[LDA] antiperovskite CdCNi₃ (remark: doubtful: it includes the strain energy of another functional's geometry): E_f = -0.03 eV per atom
[MACE-MPA-0+D3(BJ) (machine-learned potential)] NiClBr, freestanding sheet: E_f = -0.63 eV per atom
[SCAN] Th₂Sn₃Bi₃ (R3̄m), superlattice with 1/1 periodicity (remark: doubtful: it includes the strain energy of another functional's geometry): E_f = -0.40 eV per atom
[MACE-MPA-0 (machine-learned potential)] ordered InAl₀.₅Ga₀.₅O₃ (R3): E_f = -2.11 eV per atom
[PBE] GaInO₃ II (remark: doubtful: it includes the strain energy of another functional's geometry): E_f = -1.67 eV per atom
[PBE] NiRuGeSi (P1), superlattice with 4/4 periodicity: E_f = -0.38 eV per atom
[PET-OMat-S+D3(BJ) (machine-learned potential)] MoSe₂, freestanding sheet: E_f = -0.58 eV per atom
[PBEsol] Sr₂ZnMoO₆ (Fm3̄m) (remark: doubtful: it includes the strain energy of another functional's geometry): E_f = -2.42 eV per atom
[PBE] In2AsSb (P-4m2): E_f = -0.16 eV per atom
[PBEsol] ordered Fe₂SbTe₀.₅Se₀.₅ (P6̄m2), superlattice with 2/2 periodicity: E_f = -0.03 eV per atom
[PBEsol] HfCo₂ (Fd3̄m): E_f = -0.40 eV per atom [measured: formation enthalpy = -118.2 kJ/mol (298 K, direct synthesis calorimetry)]
[MACE-MPA-0 (machine-learned potential)] ordered ScTa₀.₅Nb₀.₅O₄ (P2), superlattice with 1/1 periodicity: E_f = -3.28 eV per atom